Simulation summary

| Formula | Symmetry | Case | Theory | V/N [Å^3/atom] | measured |
|---|---|---|---|---|---|
| NbSeBr | R3m | - | r2SCAN+D4 | 24 | - |
| BaIn2SiS6 | Cc | - | r2SCAN+rVV10 | 25 | - |
| LaMoN3 | R3c | - | r2SCAN+rVV10 | 13 | - |
| Lu2TeO6 | Pnnm | - | HSE06 hybrid DFT | 14 | - |
| RaNiMn2O6 | P-31m | - | r2SCAN meta-GGA | 14 | - |
| WCr2MnB4 | Imm2 | no spin | DFT (PBE) | 9 | - |
| NaOH | I4/m | - | DFT (PBE) | 15 | NaOH (P21/m): volume 10.98 Å³/atom (diffraction) |
| Cs3Co2Cl9 | P-3m1 | - | r2SCAN+U+rVV10 | 27 | - |
| ordered KTa0.75Nb0.25O3 | R-3m | - | HSE06 hybrid DFT | 13 | - |
| VWSi | Pnma | - | r2SCAN meta-GGA | 14 | - |
| Cs2Zn3N2S | P-1 | - | r2SCAN meta-GGA | 25 | - |
| RhSi | P6_3/mmc | - | r2SCAN meta-GGA | 15 | RhSi (P21/c): volume 13.04 Å³/atom (diffraction) |
| W3BC | Cmcm | - | r2SCAN meta-GGA | 12 | - |
| matlockite-type SrBrF | P4/nmm | - | DFT (PBE) | 23 | - |
| La2ZnAlI | P6_3mc | - | DFT (PBE) | 29 | - |
| ZrMnNi4 | F-43m | - | r2SCAN meta-GGA | 13 | - |
| Ca5Y2Ge2Si8 | Amm2 | - | r2SCAN meta-GGA | 22 | - |
| Ni3S2 | Cmcm | - | r2SCAN meta-GGA | 12 | Ni3S2 (R32): volume 13.50 Å³/atom (diffraction) |
| BaZn4Al4 | F-43m | - | r2SCAN meta-GGA | 20 | - |
| MnAsO4 | P2_1/c | - | r2SCAN meta-GGA | 10 | - |
| Li8SnB | I4/mmm | - | DFT (PBE) | 17 | - |
| Cr2PSe3Cl3 | Cc | - | DFT (PBE) | 24 | - |
| CaNiMn2O5 | P2_1/m | - | r2SCAN meta-GGA | 10 | - |
| GdAgGe | P6_3mc | - | r2SCAN meta-GGA | 22 | GdAgGe (P-62m): volume 20.92 Å³/atom (diffraction) |
| KIn4Cl5 | Immm | - | r2SCAN+rVV10 | 31 | - |
| Sc3Hg4C | R-3m | - | r2SCAN meta-GGA | 20 | - |
| Cs2PbSn | Pmmn | - | r2SCAN+rVV10 | 48 | - |
| NaLa2PS2 | P6_3/mmc | - | r2SCAN meta-GGA | 27 | - |
| CaMgSn | F-43m | - | r2SCAN meta-GGA | 30 | CaMgSn (Pnma): volume 26.68 Å³/atom (diffraction) |
| MgBeSi2C3 | P6_3/mmc | - | DFT (PBE) | 10 | - |
| Ba2ScRuO6 | Fm-3m | - | r2SCAN meta-GGA | 13 | - |
| YCo2Ge2 | I4/mmm | - | DFT (PBE) | 16 | - |